Task: estimate the HSE result for BaSiS3 in C2/m (cell parameters taken from BaSiSe3).
Answer: me* 0.70 mₑ

Task: estimate the GW (G0W0 from r²SCAN) result for Si2H2Cl4 in P21/c (cell parameters taken from Ge2H2Cl4).
Answer: calculated direct band gap 7.377 eV

In experiments on Sb2Te3 (alpha, rhombohedral, R-3m), the bulk modulus is 36.1 GPa (powder, equation of state from earlier experiments).
Q: What does PET-OMat-S (machine-learned potential) give for Sb2Te3 in Fdd2 (remark: doubtful: it relaxed to a cell whose proportions differ from the given one's by over 8%)?
A: The B0 is 16 GPa.

Task: estimate the GGA-PBEsol result for ErZrCo2 in Amm2.
Answer: volume 16.9 Å^3/atom

Task: estimate the HSE result for Cu2ZnSiS2Te2 in C2.
Answer: calculated direct band gap 1.803 eV and median energy of optical transitions 5.466 eV

Task: estimate the r²SCAN result for ZnN6 in C2.
Answer: calculated direct band gap 3.900 eV

Q: What does CHGNet 0.3.0 (machine-learned potential) give for NiPt in Amm2 (-0.5% uniaxial strain along [001])?
A: The volume is 13.4 Å^3/atom.

Task: estimate the HSE result for KCO2H in Cmcm (-1% biaxial strain in the (100) plane).
Answer: strong-absorption edge at α = 10 × 10⁴ cm⁻¹ 7.319 eV, reflectivity at 589 nm 3.817 %, RI at 589 nm 1.486, Im(ñ) at 589 nm 0.000, RI at 193 nm 1.677 and Im(ñ) at 193 nm 0.002